Computed values

DFT-r2SCAN gives MoZnO4 in #13 a ρ_calc of 5.72 g cm⁻³, a decomposition energy ΔE_d (compound minus competing phases) of -26 meV per atom and a cohesive energy of 5.06 eV atom⁻¹. As measured, MoZnO4 (P-1) has a density of 4.34 g/cm³. DFT-r2SCAN predicts that Na2SiP2 in #72 has a formation enthalpy of -0.53 eV atom⁻¹. DFT-r2SCAN gives NaBaSi2O6 in Fm-3m a maximum magnetic moment on an individual atom of 0.16 μ_B, a saturation magnetisation μ_0M_s of 0.12 T, a Fermi-level spin polarization magnitude of 98 % and an E(lowest non-FM order) − E(FM) of 6 meV per magnetic atom. DFT-r2SCAN predicts that PtCaN in #131 has a ρ_ph(300 K) along the best-conducting direction (r2SCAN) of 3.27 uOhm cm, a resistivity ratio of the least conductive to the most conductive direction at the r2SCAN level of 40.08, a ρ_ph(77 K) from Ziman's formula with r2SCAN of 0.63 uOhm cm, a r2SCAN phonon-limited TCR at room temperature of 0.42 % per K, a Drude scattering time τ at room temperature of 41.1 fs and a plasma energy ħω_p (r2SCAN) of 4.95 eV. DFT-r2SCAN gives Rh2KP2 in #139 a maximum zone-center phonon frequency without the nonanalytic correction of 395 cm^-1, a min. optical phonon freq. of 97 cm^-1 and a frequency ω for in-phase motion of potassium and its periodic copies of 103 cm^-1. rev-vdW-DF2 gives CuZr2 in #139 a formation enthalpy of -0.16 eV atom⁻¹. Experimentally, CuZr2 (I4/mmm) has a formation enthalpy of -33 kJ/mol, or -0.114 eV per atom (by calorimetry). DFT-r2SCAN predicts that Ir2SrGeSi in #107 has a ρ_ph(300 K) along the best-conducting direction (r2SCAN) of 11.62 uOhm cm, a resistivity ratio of the least conductive to the most conductive direction at the r2SCAN level of 1.85, a phonon-limited electrical resistivity at 77 K from the Ziman formula of 2.75 uOhm cm, a r2SCAN phonon-limited TCR at room temperature of 0.37 % per K, a r2SCAN Drude scattering time τ at room temperature of 17.6 fs and a plasma energy ħω_p (r2SCAN) of 4.07 eV. r2SCAN+rVV10 gives Ti2CSb2 in #166 a ρ_calc of 6.23 g cm⁻³, a decomposition energy ΔE_d (compound minus competing phases) of 46 meV per atom, a cohesive energy of 5.26 eV atom⁻¹ and a N(E_F) of 0.37 per eV per atom.